DFT results

Crystal & Space group & Case & Functional & Remark & Result & expt. \\
\hline
alpha-NaS & P-62m & (10-10) surface, 17.5 Å film & GGA-PBEsol & - & ionization potential 3.67 eV & - \\
Ti$_{2}$SiGe & C2/m, No. 12 & Va$_{\mathrm{Ge}}$ (q = 0) defect, +2.4% biaxial strain in the (001) plane of the ordered structure, 36-atom supercell & r²SCAN & - & density of states within about 0.4 eV of the Fermi level 0.606 states/eV per atom & - \\
Y$_{2}$Al$_{3}$In$_{3}$N$_{8}$ & R$\bar{3}$m, No. 166 & - & GGA-PBEsol & doubtful: the cell and its end members may not have kept one structure & energy of mixing from YIn3N4 and YAl3N4 in the R-3m structure 71.04 meV/atom & - \\
Ga2NAs & P3m1 & (11-20) surface, 3.6 Å film & PBEsol+D3(BJ) & - & ionization potential 5.24 eV & - \\
Hf$_{2}$Ta$_{3}$Nb$_{3}$C$_{8}$ & P1, No. 1 & Va$_{\mathrm{C}}$ (q = 0) defect (site 5 of 8), 32-atom supercell, referenced to the pure elements & PET-OMat-S (machine-learned potential) & - & formation energy 0.77 eV & - \\
gallium arsenide & R$\bar{3}$m, No. 166 & - & r²SCAN & - & computed smallest direct gap 0.857 eV & GaAs (F-43m): band gap 1.43 eV (bulk) \\
HFeSe2 & Pnnm & (010) surface, 8.9 Å film & GGA-PBE & - & computed band gap 0.00 eV & - \\
Ga3AlN4 & P-43m & neutral Ga-on-Al antisite, 32-atom cell, from the pure elements & PBE+D3(BJ) & doubtful: it includes the strain energy of another functional's geometry & formation energy 1.82 eV & - \\
H2Al2SO3 & - & neutral O vacancy (site 3 of 3) in a sheet, 32-atom cell & r²SCAN & doubtful & ionization potential 3.12 eV & - \\
fcc titanium & - & In$_{\mathrm{Ti}}$ defect, substitution level 1/27 & GGA-PBE & - & density of states within about 0.4 eV of the Fermi level 1.581 states/eV per atom & - \\
MgCdZnO3 & P3m1 & (11-20) surface, 10.1 Å film & MACE-MPA-0 (machine-learned potential) & - & surface energy 0.81 J/m2 & - \\
Pd & Fm-3m & (001) surface, 9.7 Å film & GGA-PBEsol & - & density of states within about 0.2 eV of the Fermi level 2.055 states/eV per atom & - \\
IrPtGeSi & Pmn2$_{1}$, No. 31 & (0 1 0) surface, 11.0-Å-thick slab & optB86b-vdW & - & work function 4.94 eV & - \\
Ta2NiS5 & Cmcm & sheet, 1 layer & PBE+D3(BJ) & - & cleavage energy 0.46 J/m2 & - \\
ZrTaC$_{2}$ & R$\bar{3}$m, No. 166 & (11$\bar{2}$0) surface, 6.4-Å-thick slab & GGA-PBEsol & - & work function 3.75 eV & - \\
AlHf2VO8 & I-4 & neutral V-on-Hf antisite (site 1 of 2), 24-atom cell & GGA-PBE & - & net spin moment of the cell 0.999 μB; largest spin moment on one atom 0.848 μB & - \\
magnesium metasilicate & C2/m, No. 12 & (1 0 0) surface, 15.6-Å-thick slab & rigid-ion Morse (force field) & - & surface energy 1.23 J/m2 & - \\
SrSi2 & P4332 & - & GGA-PBE & - & density 3.386 g/cm³; mean distance to the nearest neighbour 2.689 Å; lattice constant a 6.558 Å; mean distance from Sr to its 8 nearest neighbours 3.295 Å & density 3.35 g/cm³ (cubic), a = 6.535 Å (diffraction) \\
Ta5As4 & I4/m & (110) surface, 6.9 Å film & GGA-PBE & doubtful: it includes the strain energy of another functional's geometry & surface energy 1.00 J/m2 & - \\
SnSiO4 & Cmmm & (010) surface, 12.8 Å film & PET-OMAD-S+D3(BJ) (machine-learned potential) & - & surface energy 1.64 J/m2 & - \\
HfNbC2 & R-3m & (10-10) surface, 3.7 Å film & r²SCAN & - & computed band gap 0.00 eV & - \\
Au$_{3}$CdSn & P3m1, No. 156 & - & revPBE & - & computed band gap 0.00 eV & - \\
Cs$_{2}$BrCl & Fm$\bar{3}$m, No. 225 & - & PBE+D3(BJ) & - & volume 37.9 Å³/atom & - \\
Cd$_{2}$ZnSeSTe & Pmm2, No. 25 & Zn$_{\mathrm{Cd}}$ (q = 0) defect (site 1 of 4), 24-atom supercell, referenced to the pure elements & PET-OMat-S (machine-learned potential) & - & formation energy -0.10 eV & - \\